Computed values

| compound | space group | case | functional | volume [A^3/atom] | observed |
|---|---|---|---|---|---|
| pyrite-type PtSb2 | Pa-3 | -0.75% biaxial strain in the (001) plane | rev-vdW-DF2 | 22.9 | unstrained PtSb2 (Pa-3): volume 22.28 Å³/atom (diffraction) |
| alpha-tin | - | - | PET-MAD-S 1.6 (machine-learned potential) | 35.6 | volume 34.19 Å³/atom (diffraction) |
| Pb3SnS4 | R-3m | under an applied pressure of 2 GPa | LDA | 23.4 | - |
| NaCd2GaSe3S | Cm | - | PBEsol | 26.4 | - |
| TiNiSi2 | P4/nmm | - | HSE06 | 13.1 | - |
| TaNbVN3 | P-6 | - | r2SCAN | 10.7 | - |
| NaH2N | P-42_1m | -0.5% biaxial strain parallel to (001) | PET-OMat-S+D3(BJ) (machine-learned potential) | 9.4 | unstrained NaH2N (Fddd): volume 11.79 Å³/atom (diffraction) |
| MgSc2Ti | Cmmm | - | HISS+SOC | 22.3 | - |
| Zr4AuAlN2 | P-6m2 | - | r2SCAN+SOC | 16.4 | - |
| calcium metavanadate | C2/m | - | PBEsol | 14.6 | - |
| ordered In0.25Al0.75Se | P6_3mc | - | rVV10 | 26.8 | - |
| WPt2Cu | P4/mmm | -1.5% biaxial strain parallel to (100) | rev-vdW-DF2 | 14.2 | - |
| NbCoGe | P4/nmm | - | r2SCAN+rVV10 | 14.0 | - |
| CaAu2GaGe | I4mm | - | HSE06 | 20.6 | - |
| SrAu | R-3m | - | r2SCAN | 36.2 | SrAu (P21/m): volume 29.10 Å³/atom (diffraction) |
| Cs2K3NaH4F2 | C2 | +1% biaxial strain parallel to (001) | PBEsol | 23.0 | - |